Simulation summary

r2SCAN meta-GGA gives Pb4Cd3SnSe8 (#6) an a-axis lattice constant of 8.445 Å, a lattice parameter b of 4.211 Å and a lattice constant c of 12.08 Å.

DFT (PBEsol) gives Mn substituting for Cr in Ta2CrFe3 (R-3m) (1 in 4) an a-axis lattice constant of 4.790 Å, a lattice constant c of 11.35 Å, a ⟨d⟩ from the doped site to its 6 NNs of 2.345 Å and a lattice volume change on a per-atom basis of -0.330 %.

HSE06 hybrid DFT predicts that a slab model of the (001) surface of ReTe2 (approximately 13 Å thick) (remark: doubtful: this k-mesh is coarse for a metal) has a vacuum work function of 4.83 eV.

optPBE-vdW gives an In dopant on a Ge site in Mn2PtGe (#123) (1 out of 8) (remark: doubtful: it includes the strain energy of another functional's geometry) an energy of substitution of 0.43 eV.

r²SCAN+SOC gives the (10-10) CaLa2Ag6 surface (#191) (thickness t = 21.4 Å) a D(E) averaged from about 0.2 eV below to about 0.2 eV above E_F of 0.669 states/eV per atom.

DFT (PBEsol) predicts that RbSrSb (#129) has an effective mass of electrons of 0.21 m_0.

HSE03 predicts that BaPbHfNbO6 (#216) (remark: doubtful: it includes the strain energy of another functional's geometry) has a formation energy referenced to the Fm-3m phases of Ba2HfNbO6 and Pb2HfNbO6 of 1.201 meV per atom.

HLE16 gives a slab model of the (100) surface of BaMgAsF (thickness: approx. 11 Å, indexing: ordered cell) a theoretical E_g of 1.94 eV.

HSE06 hybrid DFT predicts that As substituting for S in Li2PbSnS2Se2 (C2) (1 in 8) has an a-axis lattice constant of 10.83 Å, a lattice parameter b of 6.862 Å, a lattice constant c of 6.758 Å, a ⟨d⟩ from the doped site to its 3 NNs of 2.661 Å and a lattice volume change on a per-atom basis of 1.543 %.

HSE06 hybrid DFT predicts that a slab model of the (101) surface of TaAs2 (approx. thickness 10 Å, Si instead of the outermost As) has a vacuum work function of 4.92 eV.

HSE06 hybrid DFT predicts that the (0001) surface of Fe2Ga3 (P-3m1) (9.8 Å film) has a magnetic moment of 1.20 μ_B/atom.

r2SCAN meta-GGA gives the (110) ordered Rb0.8K0.2I surface (#139) (thickness t = 14.5 Å) an E_surf of 0.10 J m-2.

HSE06 hybrid DFT predicts that a Nb dopant on a Sc site in ScZr3Ru4 (#166) (1 out of 4) (remark: doubtful: it includes the strain energy of another functional's geometry) has an energy of substitution of 0.84 eV.

r2SCAN meta-GGA gives a Cd dopant on a Zn site (site 4 of 4) in ordered Hg0.5Zn0.5Se (#156) (1 out of 12) an energy of substitution of 0.05 eV.

PET-OMat-S (machine-learned potential) gives ordered CoGa0.2Al0.8 (#123) (remark: without LO-TO splitting) a highest optical phonon frequency at Γ of 393 cm^-1.

HSE06 hybrid DFT gives MgLa2O4 (Cmce) a theoretical E_g of 4.85 eV.

DFT (PBEsol) predicts that Pd2Au8Ag (#12) (remark: without LO-TO splitting) has a highest optical phonon frequency at Γ of 168 cm^-1.

DFT (PBEsol) gives the (11-20) BiGaTeO6 surface (#149) (thickness t = 10.4 Å) a theoretical direct gap E_g,dir of 2.146 eV. In the lab, bulk BiGaTeO6 (P312) shows a band gap of 3.49 eV (298 K, UV-vis diffuse reflectance).

r2SCAN meta-GGA gives a Sb dopant on a Pt site (next to 3 Pt and 3 Te) in Pt2Te3 (#166) (1 out of 16) (remark: doubtful: it includes the strain energy of another functional's geometry) an energy of substitution of 1.43 eV.

PBEsol0 predicts that In4Al2As5Sb (#156) has a theoretical largest energy gap near the Fermi level of 0.494 eV and a theoretical energy of the lowest unoccupied state relative to the highest occupied state of 0.494 eV.

MACE-MPA-0 (machine-learned potential) predicts that the (11-20) surface of MgCu2Se2 (R-3m) (11.7 Å film) has an E_surf of 0.40 J m-2.

HSE06 hybrid DFT gives the (11-20) surface of Co3Ni (R-3m) (4.9 Å film) a theoretical E_g of 0.00 eV.

PET-OMat-S (machine-learned potential) predicts that Mn2Fe3 (#12) has a bulk modulus of 175 GPa. Measurements on Mn2Fe3 (alloy, Fm-3m) find a bulk modulus of 123 GPa (293 K, ultrasonic pulse-echo overlap).

r²SCAN+rVV10 gives CaAuAgIn (#216) (remark: doubtful: it includes the strain energy of another functional's geometry) an E_form of -0.49 eV atom⁻¹.

HSEsol gives the (010) TeSe surface (#19) (thickness t = 16.4 Å) a theoretical E_g of 0.00 eV. Experiment gives bulk Se0.5Te0.5 (alloy, P3121) an optical gap of 0.75 eV (approximate, nominal composition, optical absorption).

SG4 predicts that YNi2Zn (#51) has a D(E) averaged from about 0.2 eV below to about 0.2 eV above E_F of 0.714 states/eV per atom.

HSE06 hybrid DFT predicts that Ta substituting for Co in CoSn2 (I4/mcm) (1 in 8) has a D(E) averaged from about 0.4 eV below to about 0.4 eV above E_F of 0.340 states/eV per atom.

DFT (PBEsol) predicts that Ge6TeSeS4 (#8) has an average bond length from Se to its 6 closest atoms of 2.789 Å and an average bond length from S to its 6 closest atoms of 2.750 Å.

r²SCAN+D3(BJ)-ATM predicts that a S dopant on an O site (site 5 of 7) in Ba2Ti13O22 (#64) (1 out of 44) has a theoretical energy of the lowest unoccupied state relative to the highest occupied state of 0.000 eV.

HSE06 hybrid DFT predicts that the (001) TaNb4Se2S2 surface (#12) (thickness t = 13.9 Å) (remark: doubtful: it includes the strain energy of another functional's geometry) has an E_surf of 0.78 J m-2.

MS1 gives Bi3SbGa2Te9 (#8) (remark: doubtful: the gap is so narrow that the bands may be inverted) a m_h* (harmonic average over directions) of 0.359 m_0.

r2SCAN meta-GGA gives Cd2Hf2Pt3 (#8) a D(E) averaged from about 0.4 eV below to about 0.4 eV above E_F of 0.439 states/eV per atom.